Crystal & Space group & Case & measured & Method & Result \\
\hline
TaSn & P2$_1$3, #198 & - & - & r2SCAN & a-axis lattice constant 5.419 Å; D$_{calc}$ 12.51 g/cm3; nearest-neighbor distance averaged over all atoms 2.751 Å \\
W2B & I4/mcm & - & a = 5.568, c = 4.744 Å (C16), density 17.09 g/cm³ (tetragonal, theoretical density) & r2SCAN & a-axis lattice constant 5.562 Å; lattice parameter c 4.757 Å; D$_{calc}$ 17.09 g/cm3; nearest-neighbor distance averaged over all atoms 2.381 Å; smallest first-neighbour distance of tungsten 2.383 Å; maximum first-shell W–neighbour separation r$_{max}$ 3.038 Å \\
In4N2PAs & I-4 & - & - & r2SCAN & a-axis lattice constant 5.529 Å; lattice parameter c 10.76 Å; D$_{calc}$ 5.990 g/cm3; nearest-neighbor distance averaged over all atoms 2.291 Å \\
InAlSe$_3$ & Cc, #9 & - & - & HSE06 & a-axis lattice constant 6.910 Å; cell length b 12.31 Å; lattice parameter c 6.802 Å; D$_{calc}$ 4.500 g/cm3; nearest-neighbor distance averaged over all atoms 2.405 Å; conventional unit-cell parameter β 105.0 deg \\
Fr$_2$KBr$_3$ & P-3m1, #164 & - & - & r2SCAN & a-axis lattice constant 5.033 Å; lattice parameter c 12.64 Å; D$_{calc}$ 4.340 g/cm3; nearest-neighbor distance averaged over all atoms 3.543 Å; average distance from Br to its 6 nearest neighbors 3.595 Å \\
ordered Mg$_{0.75}$Zn$_{0.25}$O & P3m1, #156 & (0001)-plane biaxial strain: -0.75% & - & r2SCAN & a-axis lattice constant 3.215 Å; lattice parameter c 10.47 Å; D$_{calc}$ 3.584 g/cm3; nearest-neighbor distance averaged over all atoms 1.964 Å; smallest first-neighbour distance of oxygen 1.954 Å; maximum first-shell O–neighbour separation r$_{max}$ 1.980 Å \\
ordered Cs$_{0.5}$K$_{0.5}$BeBr$_3$ & Cm, #8 & - & - & r2SCAN & a-axis lattice constant 14.14 Å; cell length b 7.420 Å; lattice parameter c 6.168 Å; D$_{calc}$ 3.435 g/cm3; nearest-neighbor distance averaged over all atoms 2.430 Å; conventional unit-cell parameter β 90.32 deg \\
orthorhombic ZrMo$_2$O$_8$ & - & (001)-plane biaxial strain: +0.8% & ZrMo2O8 (Pmn21): a = 5.88, b = 7.316, c = 9.139 Å (295 K, time-of-flight neutron powder diffraction, on the paper's own axes); unstrained ZrMo2O8 (phase not stated): density 3.9 g/cm³ & r2SCAN & a-axis lattice constant 5.956 Å; cell length b 7.399 Å; lattice parameter c 9.146 Å; D$_{calc}$ 3.387 g/cm3; nearest-neighbor distance averaged over all atoms 1.783 Å; smallest first-neighbour distance of oxygen 1.690 Å \\
GaNbO$_4$ & F-43m, #216 & - & - & r2SCAN & a-axis lattice constant 8.431 Å; D$_{calc}$ 2.512 g/cm3; nearest-neighbor distance averaged over all atoms 1.820 Å; smallest first-neighbour distance of niobium 1.834 Å; maximum first-shell Nb–neighbour separation r$_{max}$ 1.834 Å \\
In$_5$Ga$_2$Sb$_7$ & I-4m2, #119 & - & - & r2SCAN & a-axis lattice constant 4.548 Å; lattice parameter c 45.15 Å; D$_{calc}$ 5.569 g/cm3; nearest-neighbor distance averaged over all atoms 2.771 Å \\
WCr$_2$ & Fd-3m, #227 & - & - & r2SCAN & a-axis lattice constant 6.764 Å; D$_{calc}$ 12.36 g/cm3; nearest-neighbor distance averaged over all atoms 2.529 Å \\
TaRuCo & P6$_3$/mmc, #194 & at 3 gigapascals & - & r2SCAN & a-axis lattice constant 4.209 Å; lattice parameter c 5.264 Å; D$_{calc}$ 14.02 g/cm3; nearest-neighbor distance averaged over all atoms 2.497 Å; smallest first-neighbour distance of ruthenium 2.632 Å; maximum first-shell Ru–neighbour separation r$_{max}$ 2.763 Å \\